Crystal & Symmetry & Functional & Computed bandgap energy [eV] & measured \\
\hline
KAg2PS4 & I-42m & HSE & 2.23 & optical gap = 2.92 eV (at an unstated temperature, from a Tauc plot) \\